Formula  Symmetry  Case  Functional  Remark  Result  experimental value
InP  -  Pb_In, 1 in 27  r2SCANh  -  theoretical HOMO-LUMO energy gap ΔEHL 0.000 eV; largest atomic spin magnetic moment 0.101 Bohr magnetons  -
BeGeAs2  I-42d  -  PET-OMat-S (machine-learned potential)  -  formation energy per atom -0.2 eV atom⁻¹  -
monoclinic InGaS3  Cm, No. 8  -  HSE06@PBE  -  theoretical bandgap energy 1.4 eV  InGaS3 (P61): band gap = 2.73 eV (imaging spectroscopic ellipsometry)
SnGeHf2O6  -  atomically thin sheet  DFT (r2SCAN)  doubtful  E_vac − E_VBM 6.2 eV  -
hexagonal HfZr3Nb2N6  P-6m2, No. 187  V_N^{0} (site 1 of 3), 48-atom cell, from the pure elements  DFT-PBEsol  -  formation enthalpy 3.5 eV  -
hexagonal BaSi2(11-20) slab  P6/mmm, No. 191  6.2 Å film  PW91  doubtful: it includes the strain energy of another functional's geometry  surface energy γ 0.4 J m⁻²  -
tetragonal ordered Sn0.5Si0.5O2(100) slab  I-4, No. 82  5.3 Å film  DFT-PBEsol  -  E_vac − E_CBM 5.2 eV  -
TiS2  -  V_S^{0} in a sheet, 48-atom cell  hybrid DFT (HSE06)  doubtful  E_vac − E_CBM 5.4 eV  -